Calculated properties

Ta3WMo2 in Amm2, -2.25% strain applied along the [010] axis by DFT-PBEsol → atomic volume 16.3 Å³/atom
CaCdAsBr in P-6m2 by DFT-PBEsol → atomic volume 29.9 Å³/atom
Li2AuZnCd4 in R3m by DFT-PBE → atomic volume 18.5 Å³/atom
TaW4CN4 in P-6m2 by PET-OMAD-S (machine-learned potential) → atomic volume 10.3 Å³/atom
TiReSi in P-62m, +2% strain applied along the [0001] axis by SevenNet-l3i5 (machine-learned potential) → atomic volume 14.6 Å³/atom
LaBiAl2O6 in R32, +1.5% biaxial strain in the (0001) plane by DFT-PBE → atomic volume 11.4 Å³/atom
ordered Ta0.5Nb0.5W in C2/m, C2/m ordered phase, 67% dissimilar pairs by DFT-PBEsol → atomic volume 16.5 Å³/atom
hexagonal-diamond germanium by DFT-PBEsol → atomic volume 23.0 Å³/atom [observed: Ge (Fd-3m): volume = 22.64 Å³/atom (298 K, diffraction)]
Al2GaP3 in Cc, -1.5% biaxial strain in the (001) plane by GFN1-xTB (tight binding) → atomic volume 21.3 Å³/atom
RbKDy2S4 in C2/m by PET-OMat-S (machine-learned potential) → atomic volume 27.0 Å³/atom
zinc thioaluminate in Fd-3m by DFT (LDA) → atomic volume 17.5 Å³/atom [observed: volume = 17.88 Å³/atom (diffraction)]
Pb2HfSnO6 in Pmm2 by MACE-MPA-0 (machine-learned potential) → atomic volume 14.4 Å³/atom
Ga3SbAs2 in I-4m2 by CHGNet 0.3.0 (machine-learned potential) → atomic volume 25.7 Å³/atom
K5AgS3 in P-62m by MACE-MPA-0 (machine-learned potential) → atomic volume 33.1 Å³/atom
ordered GeS0.5Te0.5 in Cm, -3% strain applied along the [010] axis by DFT-PBEsol → atomic volume 22.6 Å³/atom
ordered Cd0.25Mg0.75Te in P-4m2 by PET-MAD-S 1.6 (machine-learned potential) → atomic volume 34.1 Å³/atom
WSSe in P-6m2 by GFN1-xTB (tight binding) (remark: doubtful: it relaxed to a cell whose proportions differ from the given one's by over 8%) → atomic volume 17.8 Å³/atom
MgSnSi2O7 in C2 by DFT-PBE → atomic volume 11.6 Å³/atom
YScN2 in C2/m by PW91 → atomic volume 13.2 Å³/atom
BaGa2H2 in P-3m1, +3% uniaxial strain along [0001] by vdW-DF-cx → atomic volume 17.5 Å³/atom [observed: unstrained BaGa2H2 (P-3m1): volume = 17.40 Å³/atom (diffraction)]
AuInSeTe in R3m, +0.8% strain applied along the [0001] axis by DFT-PBE → atomic volume 32.4 Å³/atom
Sr2SnTiO6 in I4/m, -0.5% biaxial strain in the (100) plane by PET-MAD-S 1.6 (machine-learned potential) → atomic volume 12.5 Å³/atom
ordered GaAs0.75P0.25 in P-43m by DFT-PBE → atomic volume 23.0 Å³/atom
B4N3P in R-3m by r²SCAN+D3(BJ) → atomic volume 11.1 Å³/atom